Simulation summary

Crystal & Symmetry & System & Functional & Remark & Result & measured \\
\hline
pyrochlore Sc2Si2O7 & Fd-3m & at 6 GPa & DFT (PBEsol) & - & mean electron effective mass 1.67 electron masses & - \\
AuCo2Sn intermetallic & P-6m2 & opposite spins on successive (10-10) layers & DFT (PBE) & - & density of states within about 0.4 eV of the Fermi level 1.076 states/eV per atom; largest spin moment on one atom 1.292 μB & - \\
iron orthotitanate & I41/amd & - & PBE+U & - & net magnetic moment 0.0 μB per atom & Fe2TiO4 (spinel, Fd-3m): saturation moment per atom 0.0514 μB \\
tetragonal SiS2 & I-42d & - & PBE+D3(BJ) & without LO-TO splitting & highest zone-center phonon frequency 542 cm⁻¹ & SiS2 (bulk chain structure of edge-sharing tetrahedra, Ibam): highest zone-centre phonon 630 cm⁻¹ (Raman) \\